Computed values

When B2O3 [P3121] is calculated with r2SCAN, the volume is 20.3 Å³/atom. When B2O3 (P31) is measured, the volume is 9.05 Å³/atom (diffraction). We ran r2SCAN on InLaCa2Te4 [I4/mmm] and found that its volume is 34.5 Å³/atom. When AlMoO4 [C2/m] is calculated with HSE06, the volume is 9.7 Å³/atom. We ran r²SCANh on Mo2Si2O7 [C2/m] and found that its volume is 11.6 Å³/atom. When Sc3SiB5 [Amm2] is calculated with r²SCAN+rVV10, the volume is 11.0 Å³/atom. We ran r2SCAN on Cu2BeGeSe4 [I-42m] and found that its volume is 20.3 Å³/atom. We ran r2SCAN on OsTc5N3 [R3m] and found that its volume is 11.1 Å³/atom. We ran r2SCAN on CaLaMg2Au3Te2 [P4/nmm] and found that its volume is 24.9 Å³/atom. We ran r²SCAN+rVV10 on MgBeH4 [I41/amd] and found that its volume is 8.1 Å³/atom. When diamond (C) is calculated with r2SCAN, the volume is 5.6 Å³/atom. When C (Fd-3m) is measured, the volume is 5.67 Å³/atom (283 K, diffraction). We ran r2SCAN on Co2ULiB8 [Pmc2_1] and found that its volume is 9.0 Å³/atom. When WSc6O12 [R-3] is calculated with r2SCAN, the volume is 11.3 Å³/atom. Experiment gives it a volume of 11.66 Å³/atom (diffraction). We ran r2SCAN on Ag2InGaO4 [P-3m1] and found that its volume is 13.3 Å³/atom. We ran HSE06 on Ga3AlO6 [R-3] and found that its volume is 9.3 Å³/atom. When Hf4AsN4Br2 [R-3m] is calculated with r²SCAN+D4, the volume is 17.0 Å³/atom. We ran HSE06 on InCdSrSbO6 [R3] and found that its volume is 13.7 Å³/atom. When Au2CaSi2 [I4/mmm] is calculated with r2SCAN, the volume is 18.9 Å³/atom. In experiments on it, the volume is 18.70 Å³/atom (diffraction). We ran r²SCAN+U on TiPt2O6 [P321] and found that its volume is 10.5 Å³/atom. When Al2Au2Y [P4/nmm] is calculated with r2SCAN, the volume is 19.4 Å³/atom. We ran r²SCAN+rVV10 on Li7N2H [R-3m] and found that its volume is 10.6 Å³/atom. We ran HSE06 on Ta2YCaO3N3 [R3] and found that its volume is 12.5 Å³/atom. When Al8Fe17Ta7 [Fm-3m] is calculated with r2SCAN, the volume is 12.4 Å³/atom. When ordered InSb0.75P0.25 [Pmm2] is calculated with r²SCAN+rVV10, the volume is 32.1 Å³/atom. When InZn2Ti [P4/mmm] is calculated with r2SCAN, the volume is 16.5 Å³/atom.